Calculated properties

According to phonons alone in PBEsol, at 300 K, Ti3SnC2 (P-3m1) has an electron mean free path λ (300 K) of 9.1 nm.

At the r2SCAN level, Li$_{2}$AuBi (Fm-3m) shows a magnetic moment per atom of 0.00 μ_B/atom.

According to r²SCAN+rVV10, NbGeSb (P4/nmm) has a ΔH$_{f}$ of -0.41 eV atom⁻¹.

When CuGaSe2 (I-42d) is measured, the hole mass is 1.2 m_e. At the r²SCAN, averaged at 300 K level, chalcopyrite CuGaSe$_{2}$ (I-42d) shows a mean hole effective mass m$_{h}$* of 0.63 m0.

At the an independent-particle absorption spectrum (r²SCAN, shifted to HSE06's gap) level, B$_{2}$S$_{3}$ (R-3c) shows a double refraction for 589 nm light of 0.982, a refractive index n (λ = 589 nm) of 2.52 and a calculated blueshift of the optical absorption onset from the electronic band gap of 0.14 eV.

At the PET-MAD, anharmonic (SCPH), static frequency at 300 K, on a structure that the potential relaxed and DFT didn't level, BeZn$_{2}$P$_{2}$ (P4$_{2}$/nmc) (temperature: 300) shows a static frequency of the lowest Γ-point optical phonon at room temperature from SCPH with a machine-learned potential of -45 cm-1.

At the r2SCAN level, CdICl (Pna2$_{1}$) shows an average volume per atom of 38.0 Å^3/atom.

Measurements on Mg2Ge (Fm-3m) find a band gap of 0.55 eV (polycrystal, thermal gap, extrapolated to 0 K). At the HSE06 level, antifluorite Mg$_{2}$Ge shows a calculated VBM–CBM gap of 0.51 eV.

In experiments on YOCl (P4/nmm), the formation enthalpy is -1005 kJ/mol (powder, 298 K, solution calorimetry in 4 N HCl). According to r2SCAN, YOCl (R-3m) has a ΔH$_{f}$ of -3.44 eV atom⁻¹.

At the r2SCAN level, Ag$_{2}$HgSnS$_{4}$ (I-42m) shows a ΔH$_{f}$ of -0.30 eV atom⁻¹.

At the HSE06 level, NaLiAs$_{2}$Te$_{4}$ (R-3m) shows a calculated min. direct gap of 1.32 eV.

At the r2SCAN level, GeF$_{3}$ (P2$_{1}$/c) shows a K$_{0}$ of 22 GPa.

Experiment gives LiNH2 (I-4) a formation enthalpy of -180 kJ/mol (tetragonal). At the r²SCAN+rVV10 level, α-LiNH$_{2}$ shows a ΔH$_{f}$ of -0.59 eV atom⁻¹.

According to r²SCAN+rVV10, KSr$_{2}$TaO$_{5}$ (Immm) has a density of 5.60 g cm⁻³, an energy relative to the most stable decomposition products of 9 meV/atom and an energy of cohesion of 6.09 eV atom⁻¹.

At the a learned potential, harmonic, on a structure that the potential relaxed and DFT didn't level, InB$_{6}$C$_{2}$H$_{12}$ (C2/m) shows a MLIP-predicted lowest ω$_{opt}$(Γ) (< 0 if imaginary) of -99 cm-1, a highest Γ-point phonon frequency without LO-TO splitting (machine-learning potential) of 3174 cm-1, a lowest cell-doubling zone-boundary phonon frequency (MLIP, imaginary modes shown as negative) of -89 cm-1, an imaginary soft-mode frequency from an ML potential (most negative value, 0 if none) of -99 cm-1 and a highest phonon wavenumber calculated with a machine-learning force field of 3175 cm-1.

At the an optimally tuned hybrid (PBE-based) level, TlGaCl$_{4}$ (I4$_{1}$/a) shows a tuned short-range Hartree–Fock exchange fraction of 44.5 % and a mean-square spread of the Wannier orbital chosen for optimal tuning of 1.34 Å².

According to r2SCAN, Ca$_{3}$Mg$_{2}$AgPb$_{3}$ (P-6m2) has a density of 5.99 g cm⁻³, an energy of cohesion of 2.77 eV atom⁻¹ and a Fermi-level density of states of 0.288 per eV per atom.

At the an independent-particle absorption spectrum (r²SCAN+rVV10, shifted to HSE06's gap) level, rubidium tetrachloroplatinate (P4/mmm, tetragonal) shows a double refraction for 589 nm light of 0.153, a refractive index n (λ = 589 nm) of 1.74 and a calculated blueshift of the optical absorption onset from the electronic band gap of 1.85 eV.

According to PBE0, Mg$_{2}$ZnTeO$_{6}$ (P-1) has a calculated VBM–CBM gap of 5.11 eV.

According to HSE06, SnGeS$_{2}$ (Pmn2$_{1}$) has a calculated min. direct gap of 1.63 eV.

Experiment gives Li2Se (Fm-3m) a formation enthalpy of -96 kcal/mol, or -1.39 eV/atom (298 K). According to r²SCAN+rVV10, antifluorite Li$_{2}$Se (Fm-3m) has a ΔH$_{f}$ of -1.42 eV atom⁻¹.

Measurements on InTe (I4/mcm) find a formation enthalpy of -17.2 kcal/mol (298 K). At the r²SCAN+rVV10 level, InTe (P3m1) shows a ΔH$_{f}$ of -0.32 eV atom⁻¹.

According to r²SCAN+rVV10, La2O(IO3)(IO4) (Pc) has a min. optical phonon freq. (Γ point) of 35 cm-1, a highest Γ-point phonon frequency including LO–TO splitting of 813 cm-1 and a smallest eigenvalue of the total (electronic + ionic) static dielectric tensor of 17.31.

At the r2SCAN level, PtI2 (P21/c) (temperature: 300, doping: 18) shows a m$_{c}$* (electrons, n = 10¹⁸ cm⁻³, T = 300 K) of 0.48 m0, a Fermi surface complexity factor at an electron concentration of 10¹⁸ cm⁻³ and 300 K of 2.5, an n-type PF_max (best axis, 300 K, τ = 10 fs) of 11.8 μW/(cm K²), a hole conductivity effective mass at p = 10¹⁸ cm⁻³ and 300 K of 1.45 m0, a N$_{v}$*K* (p = 10¹⁸ cm⁻³, T = 300 K) of 1.7 and a doping-optimized p-type power factor along the most favorable axis at room temperature for a 10 fs scattering time of 18.7 μW/(cm K²).

According to r2SCAN, Li$_{2}$MgGa$_{2}$ (R-3m) has a lowest principal value of ρ$_{e}$-ph at room temperature from the r2SCAN functional of 19.57 micro-ohm cm, a resistivity anisotropy ρ$_{max}$/ρ$_{min}$ (r2SCAN) of 1.72, a Ziman resistivity ρ$_{e}$-ph at T = 77 K (r²SCAN) of 5.45 micro-ohm cm, a temperature coefficient of resistivity (TCR) due to electron-phonon scattering at room temperature, calculated with r2SCAN of 0.35 % per K, a τ$_{Drude}$ (300 K, r2SCAN) of 7.1 fs and an unscreened plasma frequency ω$_{p}$ from the r²SCAN functional of 5.05 eV.

According to r²SCAN+rVV10, ThSbAs (P4/nmm) has an average volume per atom of 26.4 Å^3/atom.

At the r²SCAN+rVV10 level, Pb$_{2}$GeCl$_{6}$ (P2$_{1}$2$_{1}$2$_{1}$) shows a magnetic moment per atom of 0.00 μ_B/atom.

According to r²SCAN+rVV10, ReTc$_{5}$Sn$_{2}$As$_{12}$ (Fmm2) has an average volume per atom of 17.1 Å^3/atom.

According to vdW-DF3-opt2, ThTe2I2 (P-1) has a density of 6.22 g cm⁻³ and an energy relative to the most stable decomposition products of 9 meV/atom.

According to r²SCAN, for the best-conducting or the mean polarisation, Ba$_{8}$Ge (Fm-3m) (remark: above a zero of ε1 at 1.05 eV that is too damped to count) has an energy ħω_pl of the lowest plasma resonance (highest-conductivity or mean polarisation) of 3.69 eV.

When P2S3 (phase not stated) is measured, the formation enthalpy is -80 kJ/mol. According to r²SCAN+D4, P$_{2}$S$_{3}$ (C2) has a ΔH$_{f}$ of -0.18 eV atom⁻¹.

At the r2SCAN level, trirutile ZnTa$_{2}$O$_{6}$ shows a magnetic moment per atom of 0.00 μ_B/atom.